DFT results

1. Mg3Pt2Ag (space group P4/mmm): DFT (r2SCAN) c-axis resistivity scaling figure of merit (ρ0λ) 10.55 10⁻¹⁶ Ω m²
2. B₃PSb₂ (space group P3m1): DFT (r2SCAN) theoretical density 5.337 g/cm³, nearest-neighbor distance averaged over all atoms 2.121 Å, unit cell dimension a 3.542 Å, unit-cell parameter c 17.58 Å, mean bond length between the B site and its 4 nearest neighbours 2.180 Å
3. WAlSe₃S (space group Amm2): DFT (r2SCAN) largest normal-mode wavenumber at the simulation cell's Brillouin-zone center 392.6 cm-1
4. BaSrAu₄O₄ (space group I4̄m2): DFT (r2SCAN) harmonic average of the effective mass of holes over crystal directions 0.417 m0, largest normal-mode wavenumber at the simulation cell's Brillouin-zone center 545.2 cm-1
5. HfWCu₄ (space group F4̄3m), keeping the HfWZn₄ lattice: DFT (r2SCAN) net spin moment 0.46 μ_B/atom
6. BaSc2ZnSe5 (space group I4/mcm): hybrid DFT (HSE06) computed minimum direct band gap 0.772 eV
7. Ag₄SiGeTe₆ (space group Cm): DFT (PBEsol) bulk modulus B0 49 GPa
8. trigonal Se (space group P3121), -0.75% biaxial strain in the (10-10) plane: r2SCAN+D3(BJ) atomic volume 27.1 Å^3/atom [experiment: unstrained Se (P3121): volume = 27.26 Å³/atom (diffraction)]
9. Al₅PAs₄ (space group Imm2): DFT (PBEsol) (remark: doubtful) CBM effective mass 0.31 m0
10. LaPdSi (space group P6̄m2), -2.4% uniaxial deformation along [11̄00]: DFT (r2SCAN) atomic volume 22.4 Å^3/atom
11. RbKLiAs (space group P2₁/m): MACE-MPA-0 (machine-learned potential) bulk modulus B0 15 GPa
12. Zn₂SSe (space group P3m1), +0.5% equibiaxial strain in (0001): hybrid DFT (HSE06) computed VBM–CBM gap 2.68 eV
13. W₄MoC₅ (space group P6̄m2): DFT (r2SCAN) bulk resistivity at room temperature 12.3 uOhm cm
14. MgPbF₆ (space group R3̄): r2SCAN+SOC computed VBM–CBM gap 4.09 eV
15. InAlSb₂ (space group R3m): DFT (LDA) (remark: without LO-TO splitting) highest phonon wavenumber at q = 0 (without LO–TO splitting) 323 cm-1
16. CaAu₂In (space group Fm3̄m): WC electronic density of states near the Fermi level (within about 0.2 eV) 0.377 states/eV per atom, Fermi velocity averaged over the Fermi surface 9.864 10⁵ m/s